When BiInSe2I (space group R3m) is calculated with HSE06, the calculated min. direct gap is 1.48 eV. When thorium(IV) phosphide (space group I-43d) is calculated with r2SCAN, the calculated min. direct gap is 0.62 eV. In experiments on Th3P4 (I-43d), the band gap is 0.44 eV (experimental value quoted from Schoenes et al.).